DFT results

r2SCAN meta-GGA run on lithium iodide in Fm-3m, at a pressure of 1 GPa finished: temperature of fusion (T_fus) = 901.5 K; vs measured: LiI (Fm-3m) at ambient pressure: melting point = 742 K (evaluated literature value)
r2SCAN meta-GGA run on rock-salt BaS in Fm-3m finished: temperature of fusion (T_fus) = 2373 K; vs measured: melting point = 2227 °C
r2SCAN meta-GGA run on rock-salt sodium fluoride, at a pressure of 6 GPa finished: temperature of fusion (T_fus) = 1789 K; vs measured: NaF (rock-salt, Fm-3m) at ambient pressure: melting point = 997 °C, or 1270 K
r2SCAN meta-GGA run on ellisite (Tl3AsS3) in R3m finished: temperature of fusion (T_fus) = 698.7 K; vs measured: melting point = 598 K (DTA and sealed-tube runs)
DFT (PBEsol) run on B1 lead(II) telluride, at a pressure of 2 GPa finished: temperature of fusion (T_fus) = 1209 K; vs measured: PbTe (Fm-3m) at ambient pressure: melting point = 925 °C, or 1198 K (congruent melting point)
r2SCAN meta-GGA run on matlockite-type CaClF finished: temperature of fusion (T_fus) = 929.7 K; vs measured: melting point = 737 °C (incongruent)
r2SCAN meta-GGA run on rock-salt NaBr in Fm-3m finished: temperature of fusion (T_fus) = 978.6 K; vs measured: melting point = 760 °C
r2SCAN meta-GGA run on rock-salt PbSe in Fm-3m finished: temperature of fusion (T_fus) = 1304 K; vs measured: melting point = 1355 K
r2SCAN meta-GGA run on wurtzite zinc(II) selenide finished: temperature of fusion (T_fus) = 1615 K; vs measured: melting point = 1798 K (compiled value)
r2SCAN meta-GGA run on PbFI in P4/nmm finished: temperature of fusion (T_fus) = 637.1 K; vs measured: melting point = 705 K (incongruent)
r2SCAN meta-GGA run on calcia, at a pressure of 8 GPa finished: temperature of fusion (T_fus) = 3811 K; vs measured: CaO (cubic, Fm-3m) at ambient pressure: melting point = 2898 °C, or 3171 K
r2SCAN meta-GGA run on potassium chloride finished: temperature of fusion (T_fus) = 956.0 K, VRH Poisson's ratio = 0.269, longitudinal wave velocity of the polycrystalline aggregate = 4.085 km/s, polycrystalline shear wave velocity = 2.297 km/s, Debye characteristic temperature from elastic data = 242.0 K; vs measured: melting point = 775 °C (sylvite), Poisson's ratio = 0.277 (isotropic average of measured elastic constants), longitudinal speed of sound = 3.915 km/s (NaCl structure, polycrystal, derived from elastic constants and density, VRH average), transverse speed of sound = 2.187 km/s (rock salt, 295 K, Hill average from single-crystal elastic constants, ultrasonic pulse), Debye temperature = 227 K (from elastic constants)
r2SCAN meta-GGA run on B2 AlIr in Pm-3m finished: temperature of fusion (T_fus) = 2597 K; vs measured: melting point = 2393 K (phase-diagram study by thermal analysis)
r2SCAN meta-GGA run on B20 cobalt monosilicide, at a pressure of 8 GPa finished: temperature of fusion (T_fus) = 2214 K; vs measured: CoSi (P213) at ambient pressure: melting point = 1733 K
DFT (PBEsol) run on stannite-type copper cadmium tin selenide finished: temperature of fusion (T_fus) = 745.1 K; vs measured: melting point = 1063 K
r2SCAN meta-GGA run on PbFCl-type ClFSr finished: temperature of fusion (T_fus) = 1173 K; vs measured: melting point = 1235 K (PbFCl type)
r2SCAN meta-GGA run on antifluorite magnesium stannide in Fm-3m, at a pressure of 3 GPa finished: temperature of fusion (T_fus) = 1103 K; vs measured: Mg2Sn (Fm-3m) at ambient pressure: melting point = 1051 K
r2SCAN meta-GGA run on hexagonal lanthanum(III) chloride finished: temperature of fusion (T_fus) = 918.6 K; vs measured: melting point = 870 °C
r2SCAN meta-GGA run on B1 calcium sulphide finished: temperature of fusion (T_fus) = 2672 K; vs measured: melting point = 2525 °C, or 2798 K (cubic)
r2SCAN meta-GGA run on NaBiSe2 in R-3m finished: temperature of fusion (T_fus) = 1140 K
r2SCAN meta-GGA run on rock-salt potassium bromide finished: temperature of fusion (T_fus) = 924.9 K, VRH Poisson's ratio = 0.272, longitudinal wave velocity of the polycrystalline aggregate = 3.176 km/s, polycrystalline shear wave velocity = 1.778 km/s, Debye characteristic temperature from elastic data = 178.3 K; vs measured: melting point = 1007 K (CRC Handbook value), Poisson's ratio = 0.283 (NaCl structure, polycrystal, 298 K, Voigt-Reuss-Hill average of single-crystal constants, from single-crystal elastic constants), longitudinal speed of sound = 3.08 km/s (at 298 K), transverse speed of sound = 1.685 km/s (NaCl structure, polycrystal, derived from elastic constants and density, VRH average), Debye temperature = 177 K (rock salt)
r2SCAN meta-GGA run on CsCl-type CsI in Pm-3m, at 1.5 GPa finished: temperature of fusion (T_fus) = 1389 K; vs measured: CsI (Pm-3m) at ambient pressure: melting point = 621 °C (Tl-activated)
r2SCAN meta-GGA run on rock-salt LiCl in Fm-3m, at 1.5 GPa finished: temperature of fusion (T_fus) = 1159 K; vs measured: LiCl (Fm-3m) at ambient pressure: melting point = 883 K (evaluated literature value)
r2SCAN meta-GGA run on LiF in Fm-3m, at 2.5 GPa finished: temperature of fusion (T_fus) = 1455 K; vs measured: LiF (cubic, Fm-3m) at ambient pressure: melting point = 845 °C, or 1118 K
r2SCAN meta-GGA run on B1 rubidium chloride finished: temperature of fusion (T_fus) = 896.3 K; vs measured: melting point = 990 K (NaCl structure)